Computed values

| crystal | space group | theory | remark | formation energy [eV per atom] | experiment |
|---|---|---|---|---|---|
| rhombohedral Al₂Li₃ | R3̄m, no. 166 | optB86b-vdW | - | -0.20 | - |
| tetragonal AgZr₂ | I4/mmm, no. 139 | r²SCAN+rVV10 | - | -0.10 | - |
| A15 GaMo₃ | - | DFT-PBEsol | - | -0.19 | formation enthalpy -66.4 kJ/mol (powder, high-temperature direct synthesis calorimetry) |
| orthorhombic Sr₂Si₅N₈ | Pmn2₁, no. 31 | BEEF-vdW | - | -1.15 | - |
| Bi2Ge3O9 | P63/m | r²SCAN+rVV10 | - | -1.70 | - |
| tetragonal Au₂Lu | I4/mmm, no. 139 | DFT-HSE06 | - | -0.87 | - |
| ε-FeSi | P213 | vdW-DF2 | - | -0.13 | formation enthalpy -80.4 kJ/mol (cubic) |
| cubic CaRbF₃ | Pm3̄m, no. 221 | r²SCANh | - | -3.75 | - |
| CdCl2-type CoCl₂ | - | BEEF-vdW | - | -0.74 | formation enthalpy -1.105 eV/atom |
| B1 KCl | - | BEEF-vdW | - | -2.15 | formation enthalpy -435.9 kJ/mol (sylvite, 298 K) |
| monoclinic BiBa₆B₃S₁₂ | P2₁/c, no. 14 | DFT-PBE | - | -1.43 | - |
| B1 KBr | - | DFT (LDA) | - | -1.77 | formation enthalpy -97.5 kcal/mol (298 K, relative to gaseous bromine) |
| orthorhombic KCN | Pmmn, no. 59 | rVV10 | - | -0.38 | KCN (Fm-3m): formation enthalpy -113 kJ/mol, or -0.3904 eV/atom (298 K) |
| orthorhombic Rb₃Ti₃O₂₀P₅ | Pca2₁, no. 29 | vdW-DF-cx | - | -2.62 | - |
| AgSbO3 | Fd-3m | r²SCAN+D3 | - | -1.17 | - |
| C14 Al₂Zr | - | r²SCAN-L | - | -0.60 | formation enthalpy -168.9 kJ/mol, or -0.5835 eV/atom (C14 Laves, MgZn2 type (hP12), 298 K, solution calorimetry in liquid Al) |
| MnAl2O4 spinel | Fd-3m | vdW-DF-cx | - | -2.69 | formation enthalpy -3.106 eV/atom (spinel, 298 K) |
| Er3Al5O12 | Ia-3d | optB86b-vdW | - | -3.50 | - |
| tetragonal CuLaOS | P4/nmm, no. 129 | B3LYP | - | -2.29 | - |
| pseudo-hollandite Cr₅TlSe₈ | - | RPBE | - | -0.52 | - |
| half-Heusler SnPtMn | F4̄3m, no. 216 | rev-vdW-DF2 | - | -0.28 | - |
| hexagonal In₃Lu₅ | P6₃/mcm, no. 193 | MACE-MPA-0 (a learned potential that was trained on PBE), at its own relaxed structure and not DFT's | - | -0.35 | - |
| layered perovskite RuSr₂O₄ | - | HSE06+D3 | - | -2.29 | - |
| alpha-Cd₃As₂ | I4₁/acd, no. 142 | DFT-PBEsol | - | -0.05 | formation enthalpy -10 kcal/mol (298 K) |
| AlScO₃ perovskite | Pnma, no. 62 | RPBE | - | -3.03 | - |
| pyrochlore Zr₂Nd₂O₇ | - | DFT-PBE | - | -3.42 | formation enthalpy -3.8835 eV/atom (298 K) |
| orthorhombic Nd₂Te₃ | Pnma, no. 62 | MS2 | - | -1.54 | Nd2Te3 (phase not stated): formation enthalpy -190 kcal/mol (298 K) |
| AlTi4N3 | P63/mmc | DFT-r2SCAN | - | -1.64 | - |
| monoclinic LaCsP₄O₁₂ | P2₁, no. 4 | PBE0 | - | -2.60 | - |
| kamiokite (Mo₃Fe₂O₈) | - | HSE06+D3 | D3 may have made this false | -1.86 | - |
| tetragonal SnZnCu₂S₄ | I4̄, no. 82 | r²SCAN+D3 | - | -0.57 | formation enthalpy -467.6 kJ/mol |
| KZn4(BO3)3 | P2/c | B3LYP | - | -2.20 | - |